At the PET-MAD-S 1.6 (machine-learned potential) level, TiTaRu<sub>2</sub> in P4/mmm (-0.5% (001) biaxial strain) shows a volume of 15.2 Å³/atom.
At the MACE-MPA-0 (machine-learned potential) level, RuCoSi<sub>4</sub> in R-3m shows a volume of 14.0 Å³/atom.
When ZnO (P63mc) is measured, the volume is 11.90 Å³/atom (293 K, diffraction). According to revPBE, rock-salt zinc oxide has a volume of 10.2 Å³/atom.
At the DFT (PBEsol) level, Mn<sub>2</sub>Fe<sub>2</sub>Co in Cm (+2.4% (001) biaxial strain) (remark: doubtful) shows a volume of 10.5 Å³/atom.
According to DFT (PBEsol), BiSb in R3m (+3% biaxial strain in the (11-20) plane) has a volume of 33.6 Å³/atom.
According to DFT (PBEsol), Au<sub>3</sub>Cu<sub>4</sub> in Imm2 (+2% (001) biaxial strain) has a volume of 14.0 Å³/atom.
According to rSCAN, Fe<sub>2</sub>InO<sub>4</sub> in R-3m (spin polarisation off) has a volume of 10.8 Å³/atom.
Experimentally, unstrained Fe3O4 (Fd-3m) has a volume of 10.60 Å³/atom (298 K, diffraction). At the DFT (PBEsol) level, cubic iron(II,III) oxide (-0.8% (001) biaxial strain) shows a volume of 10.1 Å³/atom.
At the DFT (PBEsol) level, CrVN2 in I4mm shows a volume of 10.0 Å³/atom.
At the SevenNet-0 (machine-learned potential) level, Ce<sub>2</sub>ZrO<sub>6</sub> in P-3m1 shows a volume of 12.8 Å³/atom.
As measured, Ba2SiO4 (Pnma) has a volume of 15.84 Å³/atom (diffraction). According to PET-OMAD-S (machine-learned potential), orthorhombic barium orthosilicate has a volume of 15.7 Å³/atom.
According to PET-MAD-S 1.6 (machine-learned potential), SrYGaO4 in I4mm (at 4 GPa) has a volume of 12.2 Å³/atom.
According to DFT (PBEsol), TlGaPAs in Pmm2 (+0.75% biaxial strain in the (001) plane) has a volume of 24.9 Å³/atom.
At the SevenNet-l3i5 (machine-learned potential) level, Ta<sub>2</sub>Nb<sub>4</sub>Se<sub>15</sub> in Cm shows a volume of 27.3 Å³/atom.
According to rigid-ion Morse (force field), SnGeSi2O8 in Imm2 has a volume of 9.5 Å³/atom.
At the DFT (PBEsol) level, β-germanium nitride (+1.5% (0001) biaxial strain) shows a volume of 12.8 Å³/atom.